First-principles data

Formula; Symmetry; Case; Functional; Atomic volume [Å³ per atom]; observed
BaCdOPo; No. 186; +2.25% biaxial strain parallel to (101̄0); r2SCAN meta-GGA; 30; -
Pd₇Sn; No. 225; -; MACE-MPA-0 (machine-learned potential); 16; -
InGa3Al4P8; R3m; -; r2SCAN meta-GGA; 21; -
Nb3Mn2Pd; P4/mmm; -; r2SCAN-L; 15; -
SiBr₃; No. 148; under 4 GPa; PBEsol+D3; 26; SiBr3 (C2/m) at ambient pressure: volume = 33.76 Å³/atom (173 K, diffraction)
SrMgTiPt2; I-4m2; -; HSE12s; 21; -
CaMg₂N₂; No. 164; -2.25% [0001] uniaxial strain; DFT (PBEsol); 13; -
SrPbCdO2Br2; Cm; -; HSEsol; 22; -
CaBO3; P1; -; r2SCAN meta-GGA; 12; -
Cu₂CdSiSTe₃; No. 8; -; DFT-LDA; 24; -
V₂Ni₄Al₃Ga₃; No. 139; -; HSE06 hybrid DFT; 13; -
HfVS2Se2; C2/m; -; rVV10; 22; -
Zr₄Cu; No. 139; -; HSE06 hybrid DFT; 21; -
Ba₃Sr; No. 225; -; PET-OMat-S (machine-learned potential); 61; -
Ba2HfSe4; I4/mmm; -; HSE06 hybrid DFT; 31; -
Cd₂Hg₂SeS₂Te; No. 6; -; PET-OMat-S (machine-learned potential); 30; -
IrGe2; Pnnm; -; r2SCAN meta-GGA; 17; -
CaB₂HfO₆; No. 167; -3.6% biaxial strain parallel to (0001); r2SCAN meta-GGA; 11; -
KNa2Hg3SbP; R3m; -; BEEF-vdW; 32; -
FeGa₃; No. 136; -; r2SCAN meta-GGA; 16; volume = 16.12 Å³/atom (diffraction)
PtAu; P4/nmm; -; EAM (force field); 17; -
Ca₂Sn₃Al; No. 8; -; BEEF-vdW; 28; -
In; No. 139; -; AM05; 26; volume = 26.14 Å³/atom (diffraction)
InAl₅As₃Sb₃; No. 156; -; DFT-LDA; 26; -
CoSn2; Fm-3m; +0.5% biaxial strain in the (001) plane; DFT (PBEsol); 19; unstrained CoSn2 (I4/mcm): volume = 18.42 Å³/atom (diffraction)
alpha-GaN; -; +2% biaxial strain parallel to (101̄0); WC; 12; unstrained GaN (P63mc): volume = 11.52 Å³/atom (diffraction)
Ba₂Bi₃; No. 71; -; PET-OMat-S (machine-learned potential); 40; volume = 38.43 Å³/atom (293 K, diffraction)
Rb₂HfCl₂I₄; No. 12; -; MS1; 41; -
Ba₂NbSnO₆; No. 225; -; r2SCAN meta-GGA; 15; -
PbCdSn₂Te₃Se; No. 47; -; DFT-LDA; 29; -
HfZr₃Pd₂; No. 99; -; r2SCAN meta-GGA; 20; -
α-GeTe; R3m; -2.4% biaxial strain in the (10-10) plane; PET-OMAD-S (machine-learned potential); 26; unstrained GeTe (Fm-3m): volume = 27.16 Å³/atom (diffraction)